Calculated properties

RbLiWO<sub>4</sub> (#82), -1.2% uniaxial deformation along [001]; HSE06+BSE; binding energy of the first direct exciton 2.684 eV; lowest dipole-allowed exciton energy 4.004 eV; refractive index at λ = 589 nm from the Bethe–Salpeter equation 1.696
Lu<sub>5</sub>N<sub>4</sub> (#166); r2SCAN+D3(BJ); D<sub>calc</sub> 11.57 g/cm^3; average nearest-neighbor distance 2.303 angstrom; lattice parameter along the a axis 3.351 angstrom; lattice constant c 41.20 angstrom; mean radius of the first coordination shell around the lutetium site 2.351 angstrom
MgYCu<sub>2</sub> (#225); GGA-PBEsol; mean density of states in a window of roughly ±0.2 eV centred on E<sub>F</sub> 0.793 states/eV per atom; ⟨v<sub>F</sub>⟩ 4.482 10⁵ m/s; polycrystalline shear modulus in the Voigt-Reuss-Hill approximation 24.94 GPa; E<sub>VRH</sub> 67.61 GPa; elastic modulus C<sub>11</sub> 110.4 GPa; elastic modulus C<sub>12</sub> 61.50 GPa
Mo<sub>3</sub>Cu (#65); AM05; mean density of states in a window of roughly ±0.2 eV centred on E<sub>F</sub> 0.590 states/eV per atom; ⟨v<sub>F</sub>⟩ 6.149 10⁵ m/s
monostrontium ruthenate (#140), +1% (110) biaxial strain; TASK; mean density of states in a window of roughly ±0.2 eV centred on E<sub>F</sub> 0.274 states/eV per atom; spin polarization around the Fermi energy -69.04 %; highest spin magnetic moment among all atomic sites 1.604 Bohr magnetons; vs measured: unstrained SrRuO3 (Pnma): ordered moment = 1.4 μB (for Ru, neutron powder diffraction)
hafnium(IV) chloride (#141); r²SCAN; atomic volume 22.6 Å3/atom; vs measured: HfCl4 (P2/c): volume = 27.35 Å³/atom (diffraction)
CoIn (#221); LDA; mean density of states in a window of roughly ±0.2 eV centred on E<sub>F</sub> 0.766 states/eV per atom; ⟨v<sub>F</sub>⟩ 2.880 10⁵ m/s; spin polarization around the Fermi energy 20.69 %; highest spin magnetic moment among all atomic sites 0.183 Bohr magnetons
V<sub>4</sub>Co<sub>4</sub>SiGe<sub>3</sub> (#215); r²SCAN (remark: without LO-TO splitting); ω<sub>max</sub>(Γ) 385 cm^-1
AgAl (Pmma); PET-OMAD-S (machine-learned potential); atomic volume 16.1 Å3/atom; vs measured: AgAl (R-3m): volume = 17.18 Å³/atom (diffraction)
Li2BeSi (F-43m); r²SCAN; effective mass of electrons 0.41 mₑ
Sr2Ca4TeSeS4 (C2); GGA-PBEsol; ε<sub>∞</sub> (isotropic average) 5.514; polarization-averaged long-wavelength refractive index 2.348
Hf<sub>2</sub>Mn<sub>2</sub>Al<sub>3</sub> (#191); GGA-PBEsol (remark: not the ground state); atomic volume 15.7 Å3/atom